DFT results

## Pb4SnSe5 [I4/mmm], (100) surface, 8.6 Å film
PBEsol results
conduction band minimum below the vacuum level: 3.8 eV

## (11-20)-oriented Cd2Zn3S3Te2 surface [R3m], 4.2 Å film
PBE results
VBM depth below vacuum: 5.7 eV

## c-elemental silicon, Al_Si, 1 in 32
LDA results
computed largest gap near EF: 0.439 eV
computed HOMO-LUMO energy gap ΔEHL: 0.000 eV
observed: undoped Si (Fd-3m): band gap 1.11 eV (300 K)

## (110)-oriented zinc blende beryllium monosulfide surface, 15.5 Å film
SCAN results
conduction band minimum below the vacuum level: 3.5 eV

## GeSb2S4 [R3m], neutral Ge-on-Sb antisite (site 2 of 2), 28-atom cell, from the pure elements
rev-vdW-DF2 results
energy of formation: -0.1 eV

## Ga4Al4P3As5 [Pm], Si_Ga (site 4 of 4), 1 in 8
r²SCAN results
remark: doubtful
substitution energy E_sub: 1.6 eV

## Ta2WPtSi2Ge2 [Pm]
PBE results
DOS near EF (about ±0.4 eV): 0.610 states/eV per atom

## tin(II) tungstate (SnWO4) [I41md], (110) face, 4.8 Å film
r2SCAN+D3(BJ) results
remark: doubtful: the cells may differ in a second way, such as a distortion that only some of them made, so their differences needn't come from the stated change
VBM depth below vacuum: 6.5 eV

## elpasolite Cs2KCrF6
PBEsol results
net magnetic moment μ: 0.3 μB per atom

## beta-trigermanium tetranitride [P63/m], Al_Ge, 1 in 12
PBEsol results
substitution energy E_sub: -1.1 eV

## VW3 [Cmmm]
r²SCAN results
unit-cell parameter a: 3.127 Å
lattice parameter b: 4.463 Å
unit-cell edge length c: 8.750 Å
volumetric mass density: 16.38 g/cm3
mean NN distance: 2.663 Å
shortest interatomic distance: 2.642 Å

## TiAsCl [P3m1], free-standing 2D crystal, 3 layers
HSEsol results
remark: doubtful
conduction band minimum below the vacuum level: 4.2 eV

## CdZnTe2 [P1], Sb substituting for Zn (site 2 of 2), 1 in 8
r²SCAN results
unit-cell parameter a: 4.535 Å
lattice parameter b: 7.801 Å
unit-cell edge length c: 7.797 Å
mean distance between the dopant and its 4 nearest neighbours: 3.077 Å
atomic volume change ΔΩ/Ω0: 2.494 %

## (001)-oriented diamond-cubic germanium surface, 4.3 Å film, hydrogen-capped
revPBE+D3(BJ) results
VBM depth below vacuum: 5.3 eV

## 1T-nickel ditelluride [P-3m1], Te_Ni^×, 27-atom cell, Ni-rich
PBEsol results
remark: doubtful
energy of formation: 2.7 eV

## TiNbRu2 [P4/mmm]
PW91 results
DOS near EF (about ±0.2 eV): 0.756 states/eV per atom
mean Fermi velocity ⟨vF⟩: 3.514 10⁵ m/s

## CaMg2I6 [C2/m]
LDA results
directionally averaged hole effective mass (harmonic mean): 0.620 m₀

## lanthanum yttriate (LaYO3) [P3m1], (11-20) face, 5.7 Å film
PBEsol results
VBM depth below vacuum: 3.9 eV

## Sr2PbO4-type dicadmium stannate
r²SCAN results
V/N: 13 Å³/atom
observed: volume 12.51 Å³/atom (diffraction)

## MoAs2 [C2/m], (100) surface, 11.8 Å film
LDA results
DOS near EF (about ±0.2 eV): 0.578 states/eV per atom

## (010)-oriented Ti2N2O surface [Cc], 5.1 Å film
r²SCAN results
mean NN distance: 1.874 Å
z_max − z_min of the slab's atomic positions: 4.317 Å
shortest interatomic distance: 1.819 Å

## rock salt barium monosulfide
AM05 results
V/N: 33 Å³/atom
observed: volume 32.58 Å³/atom (diffraction)

## Ca3Zn6As3BiP2 [P31m]
optB88-vdW results
directionally averaged hole effective mass (harmonic mean): 0.148 m₀

## HfTiO4 [P21/m], N substituting for O (site 1 of 4), 1 in 16
rev-vdW-DF2 results
M_tot per cell: 1 μ_B
largest on-site spin moment: 0.471 μ_B